HSE06 predicts that Mg5MnS6 in C2/m has a calculated largest gap near E_F of 3.044 eV, a calculated E_gap (HOMO-LUMO) of 3.044 eV and a largest single-site spin moment (m_max) of 4.576 μB.

In experiments on MgO2 (Pa-3), the optical gap is 4.41 eV (nanostructure, UV-Vis absorption). PBEsol predicts that an antimony substitutional on magnesium (Sb_Mg) in cubic MgO2 (sublattice concentration 1/16) has a calculated largest gap near E_F of 1.446 eV and a calculated E_gap (HOMO-LUMO) of 0.000 eV.

HSE06 gives FrRbMnF6 in F-43m a calculated largest gap near E_F of 5.397 eV, a calculated E_gap (HOMO-LUMO) of 5.397 eV and a largest single-site spin moment (m_max) of 2.674 μB.

TASK predicts that an arsenic substitutional on sulfur (As_S) (2-fold site) in NaBS2 in R-3c (sublattice concentration 1/24) has a calculated largest gap near E_F of 2.339 eV and a calculated E_gap (HOMO-LUMO) of 1.017 eV.

HSE06 predicts that a neutral hydrogen interstitial defect (H_i) in Be2La2O5 in C2/c (cell size N_atoms = 36) has a calculated largest gap near E_F of 4.744 eV, a calculated E_gap (HOMO-LUMO) of 0.998 eV, a total magnetic moment per cell of 1 μB and a largest single-site spin moment (m_max) of 0.148 μB.

HSE06 gives MgCdZn2Te4 in R3m a calculated largest gap near E_F of 1.829 eV and a calculated E_gap (HOMO-LUMO) of 1.829 eV.

r2SCAN gives a neutral argon interstitial defect (Ar_i) in TlBC4N4 in C2/c (cell size N_atoms = 40) a calculated largest gap near E_F of 5.267 eV and a calculated E_gap (HOMO-LUMO) of 5.267 eV.

In experiments on undoped AgAlO2 (3-layer polytype, R-3m), the band gap is 3.2 eV (powder, diffuse reflectance). revTPSS predicts that a ruthenium substitutional on aluminum (Ru_Al) in delafossite AgAlO2 in R-3m (sublattice concentration 1/7) has a calculated largest gap near E_F of 0.256 eV and a calculated E_gap (HOMO-LUMO) of 0.256 eV.

DD-r2SCANH predicts that ScIn4N5 in Cm has a calculated largest gap near E_F of 1.598 eV and a calculated E_gap (HOMO-LUMO) of 1.598 eV.

HSE06 predicts that Ga substituting for Hg (site 1 of 2) in MgHg3Te4 in I-42m (1 in 12) has a calculated largest gap near E_F of 0.649 eV and a calculated E_gap (HOMO-LUMO) of 0.000 eV.

LDA predicts that S substituting for Se in Cs2NbSeCl5 in I4mm (1 in 4) has a calculated largest gap near E_F of 1.545 eV and a calculated E_gap (HOMO-LUMO) of 1.545 eV.

Experiment gives SiO2 (amorphous, fused silica) a band gap of 9.0 eV (298 K). GW (G₀W₀@r2SCAN) gives SiO2 in P6322 a calculated largest gap near E_F of 8.666 eV and a calculated E_gap (HOMO-LUMO) of 8.666 eV.

In the lab, BaSnO3 (Pm-3m) shows a band gap of 3.1 eV (perovskite). LDA gives cubic BaSnO3 a calculated largest gap near E_F of 0.684 eV and a calculated E_gap (HOMO-LUMO) of 0.684 eV.

HSE06 predicts that a neutral missing tellurium atom (v_Te) (site 3 of 5) in Mg3Cd3STe5 in P3m1 (cell size N_atoms = 48) has a calculated largest gap near E_F of 1.565 eV and a calculated E_gap (HOMO-LUMO) of 1.565 eV.

HSE06 predicts that a neutral Se-on-S antisite in Cs4SSe in R-3m (24-atom cell) has a calculated largest gap near E_F of 2.732 eV and a calculated E_gap (HOMO-LUMO) of 2.732 eV.

sX-LDA predicts that an antimony substitutional on silicon (Sb_Si) in SrCaSiO4 in P21/m (sublattice concentration 1/4) (remark: doubtful) has a calculated largest gap near E_F of 1.988 eV.

HSE06 predicts that an aluminum substitutional on germanium (Al_Ge) in a sheet of GeSe (doped with 6.25% aluminum) has a calculated largest gap near E_F of 1.780 eV, a calculated E_gap (HOMO-LUMO) of 1.780 eV, a total magnetic moment per cell of 1 μB and a largest single-site spin moment (m_max) of 0.174 μB.

MVS predicts that Cd substituting for Ga (site 2 of 4) in Ga4Se3S in P-6m2 (3.12% Cd) has a calculated largest gap near E_F of 1.680 eV and a calculated E_gap (HOMO-LUMO) of 0.000 eV.

GW (G₀W₀@PBE) predicts that a neutral O interstitial in Sc3In2GaN6 in P-3m1 (36-atom cell) has a calculated largest gap near E_F of 1.350 eV and a calculated E_gap (HOMO-LUMO) of 1.350 eV.

Measurements on undoped ZnTiO3 (R-3) find a band gap of 3.1 eV. PBEsol gives a ruthenium substitutional on zinc (Ru_Zn) in hexagonal ZnTiO3 (sublattice concentration 1/8) (remark: doubtful) a calculated largest gap near E_F of 1.500 eV.

HSE06 predicts that K3Au3As2 in R-3m has a calculated largest gap near E_F of 1.593 eV and a calculated E_gap (HOMO-LUMO) of 1.593 eV.

Measurements on MoO3 (Pnma) find a band gap of 3.2 eV (orthorhombic alpha-MoO3). HISS gives α-MoO3 a calculated largest gap near E_F of 3.900 eV and a calculated E_gap (HOMO-LUMO) of 3.900 eV.

HSE06 predicts that a copper substitutional on cadmium (Cu_Cd) in CdZn2Te3 in Cc (sublattice concentration 1/6) has a calculated largest gap near E_F of 1.848 eV and a calculated E_gap (HOMO-LUMO) of 0.000 eV.

In the lab, undoped GeO2 (rutile, P42/mnm) shows an optical gap of 5.35 eV (direct-allowed transition). r2SCAN predicts that a tellurium substitutional on germanium (Te_Ge) in argutite (GeO2) (doped with 25% tellurium) has a calculated largest gap near E_F of 0.469 eV and a calculated E_gap (HOMO-LUMO) of 0.469 eV.